Benchmark for C6H5N3O (P21/c)

### Volume
| source | value | notes |
|---|---|---|
| r²SCAN+rVV10 | 9.52 Å³/atom | calculated |
| lab | 9.89 Å³/atom | 100 K, diffraction |